Simulation summary

Au4CoSn2S7 [C2, No. 5]; PBEsol (remark: not the ground state); volume 23 Å3/atom
ZnTeSe2 [C2/m, No. 12], cell parameters taken from HgTeSe2; rev-vdW-DF2 (remark: doubtful); average nearest-neighbour interatomic distance 2.515 Å; avg. NN distance at the Zn site (2 neighbors) 2.393 Å
ordered Hg0.2Zn0.8S0.6Se0.4 [I-4m2, No. 119]; PBEsol (remark: without LO-TO splitting); highest optical phonon frequency at Γ 313 cm^-1
TiRh7 [Fm-3m, No. 225], under biaxial strain of +1% in the (110) plane; HSE06 (remark: doubtful: the k-mesh, or the interpolation on it, may be too coarse); average DOS within approximately ±0.2 eV of the Fermi level 0.824 states/eV per atom
SiTe (silicon monotelluride) [Cmc21, No. 36], ε_[001] = -0.75%, uniaxial; rev-vdW-DF2; energy difference ΔE with respect to the unstrained lattice 0.573 meV/atom; uniaxial tensile stress (negative in compression) -0.688 GPa
VNbO4 [Cmm2, No. 35], spin spiral with a rotation angle of 120°; PBEsol; net spin moment 0.0 Bohr magnetons per atom
Ni3Ag [Pm-3m, No. 221]; r2SCAN; ρ 9.692 g/cm³; average nearest-neighbour interatomic distance 2.581 Å; unit-cell parameter a 3.651 Å; avg. NN distance at the Ni site (12 neighbors) 2.581 Å
NaSrGeNbO6 [F-43m, No. 216]; r2SCAN; volume 12 Å3/atom
Cu2BiAlSe4 [I-42m, No. 121], cell parameters taken from Cu2TlAlSe4; PBEsol (remark: doubtful: the gap is so narrow that the bands may be inverted); conduction-band effective mass 0.71 mₑ
HgAl4Sb4Te [R3m, No. 160]; r²SCANh; computed band gap 1.7 eV
NbSe2 (niobium diselenide) [Pa-3, No. 205]; LDA; average DOS within approximately ±0.4 eV of the Fermi level 1.141 states/eV per atom; Voigt–Reuss–Hill shear modulus 30.53 GPa; E_VRH 84.33 GPa; νH 0.381; polycrystalline longitudinal sound velocity 4.894 km s⁻¹; aggregate shear-wave velocity VS 2.144 km s⁻¹
TiMnFe4 [F-43m], +3.38% shear strain between [001] and [110]; MS0 (remark: doubtful); average DOS within approximately ±0.2 eV of the Fermi level 0.533 states/eV per atom; spin polarisation near the Fermi level 10.20 %; maximum site-projected spin moment 3.611 μ_B
FeBr4 [I-42m]; r²SCAN+D3(BJ); average DOS within approximately ±0.2 eV of the Fermi level 0.827 states/eV per atom; spin polarisation near the Fermi level 96.04 %; maximum site-projected spin moment 3.540 μ_B
ScCu3O6 [Cmmm], -1.5% uniaxial strain along [010]; r2SCAN; average DOS within approximately ±0.2 eV of the Fermi level 0.655 states/eV per atom; energy difference ΔE with respect to the unstrained lattice 1.957 meV/atom; uniaxial tensile stress (negative in compression) -3.877 GPa
Cd6OTe5 [P3m1]; MACE-MPA-0 (machine-learned potential); lowest optical phonon frequency at Γ (imaginary shown as negative) -120.6 cm^-1
AgSbSn [R-3m, No. 166]; PET-OMat-S (machine-learned potential) (remark: doubtful: it relaxed to a cell whose proportions differ from the given one's by over 8%); ΔEf 0.1 eV atom⁻¹
ordered LuTa0.5Nb0.5N2O [Pm, No. 6]; HLE16; computed smallest direct gap 2.617 eV
ordered Mg0.5Zn1.5RhSi [P3m1, No. 156]; r2SCAN; volume 15 Å3/atom
Mg2RuH6 [Fm-3m], -1% uniaxial strain along [111]; PBEsol+DMFT; computed band gap 3.2 eV
Ga2Al4N3P3 [P3m1, No. 156]; GAM; volume 16 Å3/atom
Fe3Rh2PdNi6 [Pmm2, No. 25]; PBEsol; average DOS within approximately ±0.4 eV of the Fermi level 0.944 states/eV per atom; spin polarisation near the Fermi level -29.40 %; maximum site-projected spin moment 2.968 μ_B
ZrCo2In [Fm-3m, No. 225]; PET-OMat-S (machine-learned potential); bulk elastic modulus 140 GPa
LaMn2 [Fd-3m, No. 227], cell parameters taken from LaAl2; PBEsol; net spin moment 2.0 Bohr magnetons per atom
Nb7Ru [Im-3m, No. 229]; r2SCAN; bulk elastic modulus 193 GPa
Ga4Al2AsSb5 [C2]; MACE-MPA-0 (machine-learned potential); ΔEf -0.2 eV atom⁻¹
VSi [Fm-3m, No. 225]; HSE06; average DOS within approximately ±0.2 eV of the Fermi level 0.707 states/eV per atom; Fermi-surface average of vF 5.213 10⁵ m/s
BaPdMnGa [R3m, No. 160]; optPBE-vdW; volume 25 Å3/atom
Ti5Co [Cmmm, No. 65]; LDA; volume 15 Å3/atom
HfZr2S2Te4 [Cm, No. 8], under biaxial strain of +2.4% in the (001) plane; r²SCAN+D3(BJ); longest center-to-vertex distance in the Zr coordination polyhedron 2.933 Å; out-of-plane strain ε⊥ for the (001) orientation -1.358 %
Mo4Rh8Co3Ru [Cm, No. 8]; MACE-MPA-0 (machine-learned potential); volume 14 Å3/atom
CaTi2O4 [Cmcm, No. 63]; PBEsol; volume 11 Å3/atom [experiment: volume 10.87 Å³/atom (diffraction)]
cinnabar-type HgSe [P3221], +2.4% shear strain between [11-20] and [1-100]; r²SCAN+D3(BJ); conduction-band effective mass 0.60 mₑ [experiment: unstrained HgSe (sphalerite, F-43m): electron mass 0.029 m_e]